YScAlN<sub>3</sub> [P3m1] was studied in SevenNet-0+D3(BJ) (machine-learned potential), where its elastic stiffness constant C<sub>44</sub> equals 114.6 GPa, its VRH Poisson's ratio equals 0.310, its longitudinal wave speed c<sub>L</sub> in a polycrystal equals 8.368 km/s, its transverse wave speed c<sub>T</sub> in a polycrystalline solid equals 4.394 km/s and its θ<sub>D</sub> from the mean sound velocity equals 651.3 K. bcc W was studied in r2SCAN meta-GGA, where its elastic stiffness constant C<sub>44</sub> equals 146.8 GPa, its VRH Poisson's ratio equals 0.292, its longitudinal wave speed c<sub>L</sub> in a polycrystal equals 5.292 km/s, its transverse wave speed c<sub>T</sub> in a polycrystalline solid equals 2.868 km/s and its θ<sub>D</sub> from the mean sound velocity equals 380.3 K. Measurements on W (Im-3m) find a C44 of 152 GPa (single crystal, 298 K), a Poisson's ratio of 0.28 (bcc), a longitudinal speed of sound of 5.319 km/s, a transverse speed of sound of 2870 m/s, or 2.87 km/s (bcc) and a Debye temperature of 400 K (low-temperature value). SnSiO<sub>3</sub> [Pm-3m] was studied in DFT (PBE), where its elastic stiffness constant C<sub>44</sub> equals 192.8 GPa, its VRH Poisson's ratio equals 0.259, its longitudinal wave speed c<sub>L</sub> in a polycrystal equals 7.527 km/s, its transverse wave speed c<sub>T</sub> in a polycrystalline solid equals 4.293 km/s and its θ<sub>D</sub> from the mean sound velocity equals 654.4 K. BeSbSe<sub>3</sub> [R-3] was studied in PET-OMAD-S+D3(BJ) (machine-learned potential), where its elastic stiffness constant C<sub>44</sub> equals 10.15 GPa and its VRH Poisson's ratio equals 0.325. GaAl<sub>2</sub>PAs<sub>2</sub> [I-4m2] was studied in GFN1-xTB (tight binding), where its elastic stiffness constant C<sub>44</sub> equals 41.37 GPa, its VRH Poisson's ratio equals 0.288, its empirical-model Hv equals 4.837 GPa, its longitudinal wave speed c<sub>L</sub> in a polycrystal equals 5.324 km/s, its transverse wave speed c<sub>T</sub> in a polycrystalline solid equals 2.903 km/s and its θ<sub>D</sub> from the mean sound velocity equals 343.2 K. MgZn<sub>2</sub>O<sub>3</sub> [P6<sub>3</sub>mc] (constrained to the CdZn<sub>2</sub>O<sub>3</sub> lattice) was studied in MACE-MPA-0 (machine-learned potential), where its elastic stiffness constant C<sub>44</sub> equals 36.88 GPa, its VRH Poisson's ratio equals 0.235, its longitudinal wave speed c<sub>L</sub> in a polycrystal equals 5.478 km/s, its transverse wave speed c<sub>T</sub> in a polycrystalline solid equals 3.225 km/s and its θ<sub>D</sub> from the mean sound velocity equals 443.3 K. Zn2SeTe [P3m1] was studied in SevenNet-0 (machine-learned potential), where its elastic stiffness constant C<sub>44</sub> equals 11.52 GPa, its VRH Poisson's ratio equals 0.359, its longitudinal wave speed c<sub>L</sub> in a polycrystal equals 3.514 km/s, its transverse wave speed c<sub>T</sub> in a polycrystalline solid equals 1.648 km/s and its θ<sub>D</sub> from the mean sound velocity equals 185.1 K. δ-HfN was studied in DFT (PBE), where its elastic stiffness constant C<sub>44</sub> equals 110.7 GPa, its VRH Poisson's ratio equals 0.264, its longitudinal wave speed c<sub>L</sub> in a polycrystal equals 5.860 km/s, its transverse wave speed c<sub>T</sub> in a polycrystalline solid equals 3.319 km/s and its θ<sub>D</sub> from the mean sound velocity equals 486.7 K. Experiment gives it a C44 of 150 GPa (295 K, neutron scattering), a Poisson's ratio of 0.25 (cubic) and a Debye temperature of 291 K (NaCl type, 298 K, diffraction, X-ray Debye-Waller factors). NbNiCuAl [P4mm] was studied in PET-OMat-S (machine-learned potential), where its elastic stiffness constant C<sub>44</sub> equals 113.9 GPa, its VRH Poisson's ratio equals 0.314, its longitudinal wave speed c<sub>L</sub> in a polycrystal equals 5.802 km/s, its transverse wave speed c<sub>T</sub> in a polycrystalline solid equals 3.019 km/s and its θ<sub>D</sub> from the mean sound velocity equals 421.2 K. Within Stillinger-Weber (force field), Cd<sub>2</sub>Zn<sub>3</sub>Se<sub>3</sub>Te<sub>2</sub> [R3m] is found to have an elastic stiffness constant C<sub>44</sub> of 23.25 GPa, a VRH Poisson's ratio of 0.307, a longitudinal wave speed c<sub>L</sub> in a polycrystal of 4.100 km/s, a transverse wave speed c<sub>T</sub> in a polycrystalline solid of 2.162 km/s and a θ<sub>D</sub> from the mean sound velocity of 240.4 K. ScInGa<sub>2</sub>O<sub>6</sub> [P3m1] was studied in SevenNet-0 (machine-learned potential), where its elastic stiffness constant C<sub>44</sub> equals 62.94 GPa, its VRH Poisson's ratio equals 0.367, its longitudinal wave speed c<sub>L</sub> in a polycrystal equals 6.453 km/s, its transverse wave speed c<sub>T</sub> in a polycrystalline solid equals 2.954 km/s and its θ<sub>D</sub> from the mean sound velocity equals 433.4 K. L12 TaRh3 [Pm-3m] was studied in vdW-DF-cx, where its elastic stiffness constant C<sub>44</sub> equals 211.2 GPa, its VRH Poisson's ratio equals 0.260, its longitudinal wave speed c<sub>L</sub> in a polycrystal equals 6.066 km/s, its transverse wave speed c<sub>T</sub> in a polycrystalline solid equals 3.457 km/s and its θ<sub>D</sub> from the mean sound velocity equals 470.4 K.